{"formula": "GeO4Si", "sg": "Pc, no. 7", "case": "+1% [010] uniaxial strain", "xc": "PBEsol", "hole mass (harmonic mean over directions) [m_e]": 2.629, "energy relative to the unstrained cell [meV/atom]": 0.142, "uniaxial stress, positive in tension [GPa]": 0.401}
{"formula": "Mg2S3Se2Zn3", "sg": "R3m, no. 160", "xc": "LDA", "formation energy [eV/atom]": -1.00}
{"formula": "Hf3O8Zr", "sg": "Amm2, no. 38", "case": "+0.8% [100] uniaxial strain", "xc": "optB88-vdW", "volume [Å³/atom]": 11.1}
{"formula": "corundum-type In2O3", "sg": "R-3c", "case": "+1% biaxial strain in the (0001) plane", "xc": "HSE06@PBE", "calculated band gap [eV]": 2.59, "experimental value": "unstrained In2O3 (corundum type, R-3c): band gap = 3.0 eV (approximate)"}
{"formula": "CFe4", "sg": "Pm-3m, no. 221", "xc": "r2SCAN", "density of states within about 0.2 eV of the Fermi level [states/eV per atom]": 0.696, "spin polarisation near the Fermi level [%]": -65.03, "largest spin moment on one atom [μB]": 3.150}
{"formula": "hafnium titanate", "sg": "C2/m, no. 12", "case": "(001) in-plane biaxial strain of +1.5%", "xc": "PBEsol", "volume [Å³/atom]": 13.4}
{"formula": "F8InK4Li", "sg": "C2/m, no. 12", "xc": "PET-MAD-S 1.6 (machine-learned potential)", "remark": "without LO-TO splitting", "highest zone-center phonon frequency [cm-1]": 579}
{"formula": "rock-salt GeSe", "sg": "Fm-3m", "xc": "MS2", "volume [Å³/atom]": 21.6, "experimental value": "GeSe (Pnma): volume = 22.57 Å³/atom (diffraction)"}
{"formula": "ZrNiSi2", "sg": "Pmn21", "case": "-1.6% biaxial strain in the (001) plane", "xc": "PBE", "density of states within about 0.2 eV of the Fermi level [states/eV per atom]": 0.312, "energy relative to the unstrained cell [meV/atom]": 6.815, "mean in-plane stress, positive in tension [GPa]": -4.517}
{"formula": "YNbInC", "sg": "P63mc", "xc": "PBE", "volume [Å³/atom]": 18.8}
{"formula": "modified-fluorite ruthenium dioxide", "xc": "PBEsol", "bulk modulus [GPa]": 314, "experimental value": "bulk modulus = 399 GPa (cubic Pa-3)"}
{"formula": "GeIr2PdSi2", "sg": "P4mm, no. 99", "case": "P = 4 GPa", "xc": "PBEsol", "lattice constant a [Å]": 3.295, "lattice constant c [Å]": 15.35, "density [g/cm³]": 12.35, "mean distance to the nearest neighbour [Å]": 2.443, "mean distance from the Ir site to its 10 nearest neighbours [Å]": 2.680}
{"formula": "Ca3FeInO6", "sg": "R-3c, no. 167", "xc": "r2SCAN", "largest spin moment on one atom [μB]": 4.070}
{"formula": "titanium dioxide", "sg": "P3221, no. 154", "xc": "r2SCAN", "volume [Å³/atom]": 19.7, "experimental value": "TiO2 (P42/mnm): volume = 10.40 Å³/atom (diffraction)"}
{"formula": "Ga2InO6Sc", "sg": "R3, no. 146", "xc": "LDA", "formation energy [eV/atom]": -2.46}
{"formula": "LiOsO3", "sg": "R-3c", "case": "+1.5% biaxial strain in the (0001) plane", "xc": "PBE", "calculated band gap [eV]": 0.00}
{"formula": "F5RbV", "sg": "Pmc21, no. 26", "xc": "PBE+U", "formation energy [eV/atom]": -3.17}
{"formula": "Ge10SiSn", "sg": "Pm, no. 6", "case": "[001]–[010] shear strain: +2.25%", "xc": "PET-OMAD-S (machine-learned potential)", "energy relative to the unstrained cell [meV/atom]": 1.210, "shear stress [GPa]": 0.724}
{"formula": "B1 cadmium selenide", "xc": "PBE", "Poisson's ratio (Hill average)": 0.304, "longitudinal speed of sound in a polycrystal [km/s]": 3.814, "transverse speed of sound in a polycrystal [km/s]": 2.022, "elastic Debye temperature [K]": 234.3, "experimental value": "CdSe (P63mc): Poisson's ratio = 0.37, longitudinal speed of sound = 3.57 km/s (single crystal, low temperature, resonant Brillouin scattering), transverse speed of sound = 1.54 km/s (single crystal, 300 K, piezoelectrically active shear mode), Debye temperature = 181.7 K (at 0 K)"}
{"formula": "LaAlO3", "sg": "Imma", "xc": "SevenNet-0 (machine-learned potential)", "shear modulus (Hill average) [GPa]": 88.70, "Young's modulus (Hill average) [GPa]": 227.8}
{"formula": "mullite-type Al4Bi2O9", "case": "(001) in-plane biaxial strain of +1%", "xc": "PBE", "volume [Å³/atom]": 12.6, "experimental value": "unstrained Al4Bi2O9 (Pbam): volume = 11.87 Å³/atom (diffraction)"}
{"formula": "NNbTa", "sg": "P3m1, no. 156", "xc": "PET-OMAD-S (machine-learned potential)", "shear modulus (Hill average) [GPa]": 87.17, "Young's modulus (Hill average) [GPa]": 233.9, "elastic constant C11 [GPa]": 382.2, "elastic constant C12 [GPa]": 152.2, "elastic constant C13 [GPa]": 190.7, "elastic constant C33 [GPa]": 392.6}
{"formula": "GeIn2O7Si", "sg": "Cm, no. 8", "case": "(010) in-plane biaxial strain of -2%", "xc": "HSE06@PBE", "calculated smallest direct gap [eV]": 4.440}
{"formula": "AsGa2P", "sg": "Cm, no. 8", "case": "+0.8% [001] uniaxial strain", "xc": "GLLB-SC", "mean electron effective mass [m_e]": 0.17}